crystal  symmetry  system  measured  functional  remark  result
monoclinic TiS$_3$  P2$_1$/m, No. 11  -  a = 4.968, b = 3.401, c = 8.81 Å (295 K, powder X-ray diffraction, on the paper's own axes)  r²SCAN+D3(BJ)  -  lattice parameter a 4.977 Å; b-axis length 3.399 Å; cell parameter along the c axis 8.780 Å; cell angle beta (conventional cell) 97.32 deg
Mg$_3$La$_4$Sc  -  film with its surfaces parallel to the (110) planes, approximately 11 Å thick  -  HSE03  -  work function Φ 2.93 eV
rhombohedral ordered In$_{0.5}$Ga$_{0.5}$AlO$_3$  R$\bar{3}$, No. 148  neutral Ga antisite on the Al site, 40-atom host supercell  -  HSE06  -  computed maximum gap around the Fermi energy 4.892 eV; computed energy gap between occupied and unoccupied states 4.892 eV
MgZn3O4  Cmcm  neutral Zn vacancy (site 1 of 2), 32-atom cell  -  r²SCAN+D4  -  net spin magnetic moment per cell 2 μB; maximum spin magnetic moment on a single atom 0.351 μB
CdSiP$_2$ chalcopyrite  -  Cd-site Bi, site fraction 1/10  -  r2SCAN  -  ΔE$_{sub}$ 2.55 eV
TiV3C2P2  P3m1  -  -  TM  -  density of states N(E) averaged over approximately E$_F$ ± 0.4 eV 0.388 states/eV per atom
orthorhombic La$_2$AlSi(010) slab  Pmc2$_1$, No. 26  t$_{film}$ = 18.2 Å  -  HSE06  -  density of states N(E) averaged over approximately E$_F$ ± 0.2 eV 0.815 states/eV per atom
orthorhombic Rh$_2$Ni$_3$(001) slab  Immm, No. 71  t$_{film}$ = 19.2 Å  -  PBEsol  -  density of states N(E) averaged over approximately E$_F$ ± 0.2 eV 1.901 states/eV per atom; DOS spin polarization near E$_F$ -21.54 %; maximum spin magnetic moment on a single atom 0.653 μB
orthorhombic SrV$_3$O$_7$  Pmmn, No. 59  O-site Cl (2-fold site), site fraction 1/28  -  N12  doubtful: it includes the strain energy of another functional's geometry  ΔE$_{sub}$ 2.51 eV
monoclinic GaAl$_2$AsSb$_2$  Cm, No. 8  -  -  N12  -  effective mass of electrons 0.19 m0
tetragonal MnCoZn$_2$(100) slab  I4/mmm, No. 139  t$_{film}$ = 5.5 Å  -  SOGGA  -  work function Φ 4.29 eV
RuCo2Ag  P3m1  (11-20) surface, 7.9 Å film  -  r²SCAN+rVV10  -  density of states N(E) averaged over approximately E$_F$ ± 0.2 eV 0.766 states/eV per atom; DOS spin polarization near E$_F$ -36.44 %; maximum spin magnetic moment on a single atom 2.136 μB
rhombohedral ZnIn$_2$SnO$_6$  R3, No. 146  Sn-site Bi, site fraction 1/7  -  LDA  doubtful: the moment doesn't fit the electron count, so bands are partly filled on this k-mesh  net spin magnetic moment per cell 0.703 μB; maximum spin magnetic moment on a single atom 0.112 μB
tetragonal ordered In$_{0.75}$Ga$_{0.25}$N  I$\bar{4}$2m, No. 121  neutral Ga interstitial, 32-atom simulation cell, with respect to the elemental phases  -  PBEsol  -  formation energy E$_f$ 5.11 eV
orthorhombic In$_2$Ga$_5$P$_2$As$_5$  Imm2, No. 44  -  -  r2SCAN  -  computed maximum gap around the Fermi energy 0.816 eV; computed energy gap between occupied and unoccupied states 0.816 eV
hexagonal TiB$_2$  -  Ti-site Pt, site fraction 1/8  -  HSE06  -  density of states N(E) averaged over approximately E$_F$ ± 0.4 eV 0.128 states/eV per atom